At the GW (G0W0@HSE06) level, Al2SnSe (I-42d) (+2% biaxial strain in the (110) plane) shows a calculated energy gap of 1.60 eV.
At the r2SCAN meta-GGA level, RhMn (R3̄m, no. 166) (remark: not the ground state; doubtful) shows a calculated energy gap of 0.00 eV.
At the r2SCAN+SOC level, TiWRuAl3 (Amm2) shows a calculated energy gap of 0.00 eV.
According to HSE06 hybrid DFT, RbPbSbBr4Cl2 (C2) has a calculated energy gap of 3.49 eV.
According to r2SCAN meta-GGA, CdZn₃S₄ (Amm2, no. 38) (under biaxial strain of -0.8% in the (001) plane) has a calculated energy gap of 2.18 eV. As measured, Cd0.25Zn0.75S (alloy, P63mc) has a band gap of 3.2 eV (film, optical absorption).
At the GGA-PBEsol level, Y₂FeZnC (P4/mmm, no. 123) (uniaxial ε_[110] = +3.6%, ε⊥ = 0) shows a calculated energy gap of 0.00 eV.
At the DD-r2SCANH level, HfSnO4 (C2/c) (+1.5% biaxial strain in the (100) plane, other dimensions held) shows a calculated energy gap of 5.57 eV.
At the HISS level, NaIr₂ (Fd3̄m, no. 227) (cell parameters taken from NaPt₂) shows a calculated energy gap of 0.00 eV.
At the HSEsol level, ZnS (P3m1, no. 156) (under biaxial strain of +1% in the (112̄0) plane) shows a calculated energy gap of 3.15 eV. In experiments on unstrained ZnS (β, F-43m), the band gap is 3.54 eV (300 K).
According to HSEsol, KBeSb (P6̄m2, no. 187) has a calculated energy gap of 1.24 eV.
According to HSE06 hybrid DFT, TiSiO₄ (Cmmm, no. 65) (at 5 GPa) has a calculated energy gap of 2.69 eV.
At the HSE06 hybrid DFT level, TiPtSi (F4̄3m, no. 216) (at 12 GPa) shows a calculated energy gap of 1.67 eV.
According to HISS, V₃Cu₂ (I4/mmm, no. 139) has a calculated energy gap of 0.00 eV.
According to HSE06 hybrid DFT, PdAlTe4 (C2/m) (-0.8% biaxial strain in the (001) plane) has a calculated energy gap of 0.00 eV.
At the HSEsol level, Ir (under biaxial strain of +0.8% in the (111) plane) shows a calculated energy gap of 0.00 eV. When unstrained Ir (fcc, Fm-3m) is measured, the band gap is 0 eV (a metal, no gap).
According to HSEsol, Heusler TiRu₂Sn (Fm3̄m, no. 225) has a calculated energy gap of 0.65 eV.
According to PBEsol+SOC, Mn2FeHf3Sb6 (P-31m) has a calculated energy gap of 0.00 eV.
At the HSE12 level, BaCaO₂ (P4/mmm, no. 123) shows a calculated energy gap of 3.94 eV.
At the HSE06 hybrid DFT level, TiAgZnAl (F-43m) shows a calculated energy gap of 0.00 eV.
At the B3PW91 level, CaLa₂TiO₆ (C2/m, no. 12) shows a calculated energy gap of 5.06 eV.
According to HSEsol, Ba₂Zn₄Bi₃P (C222, no. 21) has a calculated energy gap of 0.00 eV.
According to r2SCAN+rVV10, Al₂InGa (P4/mmm, no. 123) has a calculated energy gap of 0.00 eV.
At the DD-RSH-CAM level, Mg₃CdO₄ (Pmmm, no. 47) shows a calculated energy gap of 5.05 eV.
According to optB86b-vdW, Mg₄Al₃GaAs₄O₄ (P1, no. 1) has a calculated energy gap of 1.18 eV.
According to EV93, MgZn₃S₄ (P3m1, no. 156) has a calculated energy gap of 2.98 eV. In experiments on Zn0.75Mg0.25S (alloy, P63mc), the band gap is 3.95 eV (film, 300 K, optical transmission).
At the HISS level, Ti₃Mo₃Si₄ (Amm2, no. 38) shows a calculated energy gap of 0.00 eV.
At the revM11 level, alpha-V₂O₅ (Pmmn, no. 59) ([010], [100] shear strain component = +2.25%) shows a calculated energy gap of 9.18 eV. Measurements on unstrained V2O5 (Pmmn) find a band gap of 2.34 eV.
According to optB86b-vdW, MgRuZn (Imma, no. 74) has a calculated energy gap of 0.00 eV.
At the GGA-PBEsol level, Co2PtPdSi2 (P4mm) (+0.75% uniaxial strain along [110]) shows a calculated energy gap of 0.00 eV.
At the GGA-PBEsol level, L12 VPd₃ shows a calculated energy gap of 0.00 eV.
According to HSE06 hybrid DFT, Mg4Zn3O7 (I4/mmm) (-1.5% biaxial strain in the (001) plane) has a calculated energy gap of 3.61 eV.
According to SG4, Cu₂CdPbS₂Se₂ (C2, no. 5) has a calculated energy gap of 0.00 eV.